At the r²SCAN level, Mo3S4 in No. 176 shows an E_form of -0.73 eV atom⁻¹.

According to r²SCAN, NiCoAl2S4 in No. 82 has a density of 3.50 g cm⁻³ and an E_coh per atom of 4.40 eV atom⁻¹.

At the r²SCAN+rVV10 level, Bi2O2Se in I4/mmm shows an average volume per atom of 18.4 Å^3/atom. As measured, it has a volume of 18.49 Å³/atom (diffraction).

According to r²SCAN+rVV10, KBi2O3Cl in No. 183 has a total magnetic moment per atom of 0.00 μB/atom.

At the r²SCAN+U level, CuNiF6 in No. 2 (remark: the magnetic order is undecided) shows a max. atomic moment of 1.15 μ_B, a Js of 0.00 T and a min(E_non-FM) − EFM of -62 meV per magnetic atom.

According to r²SCAN+rVV10, ZnMnGa4Se8 in No. 81 has a density of 5.06 g cm⁻³, an E_compound − E_competing phases of 1 meV/atom and an E_coh per atom of 3.54 eV atom⁻¹.

At the r²SCAN level, ScMn6Ga6 in No. 38 shows an E_form of -0.26 eV atom⁻¹.

At the r²SCAN level, BaAu2P4 in No. 21 shows an average volume per atom of 25.2 Å^3/atom. In the lab, BaAu2P4 (Fddd) shows a volume of 22.54 Å³/atom (293 K, diffraction).